Computed values

monoclinic Sr₃CaO₈ (P2) by PBEsol -> static dielectric constant κ 9.2
KNaNb2O6 (Pm), -0.75% biaxial strain in the (001) plane by r2SCAN -> static dielectric constant κ 62.7; vs experiment: unstrained K0.5Na0.5NbO3 (alloy, perovskite, Amm2): static permittivity 500 (ceramic, 298 K, hot pressed)
monoclinic Cs₂OsO₂F₄ (C2/m), +2.4% [001] uniaxial strain, lateral dimensions fixed by r2SCAN -> static dielectric constant κ 7.7
orthorhombic Mg₃CdO₄ (Pmmm), +1.5% uniaxial strain parallel to [100] by PBEsol -> static dielectric constant κ 18.2
triclinic Ag₄Zn₂Si₂Se₃S₅ (P1) by r2SCAN -> static dielectric constant κ 9.1
tetragonal MgCdZn₂Te₄ (P4̄2m) by r2SCAN -> static dielectric constant κ 9.8
trigonal In₅AlP₆ (P3m1) by PBEsol (remark: doubtful) -> static dielectric constant κ 12.9
tetragonal Ca₂AlNbO₆ (I4/m) by PBEsol -> static dielectric constant κ 30.8; vs experiment: Ca2AlNbO6 (P21/c): static permittivity 30 (dielectric resonator)
orthorhombic Ba₂Sr₂SSe₃ (Pmmm) by r2SCAN -> static dielectric constant κ 13.4
LiSrP (P4/nmm) by PBEsol (remark: doubtful) -> static dielectric constant κ 20.4
orthorhombic BaSrO₄ (Cmmm), -1% (100) biaxial strain by r2SCAN+D4 -> static dielectric constant κ 18.0
trigonal LaPtSbO₆ (P312), ε_biax = +1.6% in the (0001) plane, all other strains zero by PBEsol -> static dielectric constant κ 15.0
tetragonal MgAl₂GeN₄ (I4̄) by PBEsol -> static dielectric constant κ 8.8
rhombohedral CsClF₂ (R3̄m) by r2SCAN+D4 -> static dielectric constant κ 6.2
tetragonal La₃O₄I (P4/mmm), at the lattice parameters of La₃O₄At by SG4 -> static dielectric constant κ 20.2
tetragonal CsK₂AsO₄ (I4̄2m), pressure: 10 GPa by r2SCAN+D4 -> static dielectric constant κ 7.9
orthorhombic HfZrO₄ (Pmn2₁) by r2SCAN -> static dielectric constant κ 27.1; vs experiment: Hf0.5Zr0.5O2 (alloy): static permittivity 61 (10 nm film, 1 kHz, zero bias, oxygen-deficient (0.1 s ozone dose), mixed orthorhombic/tetragonal, small-signal capacitance)
FrScTe2 (P63/mmc) by PBEsol (remark: doubtful) -> static dielectric constant κ 16.7
cubic Rb₂LiScF₆ (Fm3̄m), at the lattice parameters of Rb₂LiGaF₆ by N12 -> static dielectric constant κ 8.1
MgAg2TiS4 (I-4) by r2SCAN -> static dielectric constant κ 9.7
Zn4SSe2Te (Cm) by PBEsol (remark: doubtful) -> static dielectric constant κ 10.6
SrP2O6 (P-31m) by PBEsol -> static dielectric constant κ 9.6
tetragonal SrSiN₂ (I4̄2d) by r2SCAN -> static dielectric constant κ 14.2
orthorhombic LiGaSeS (I2₁2₁2₁), -0.75% (001) biaxial strain by r2SCAN -> static dielectric constant κ 7.7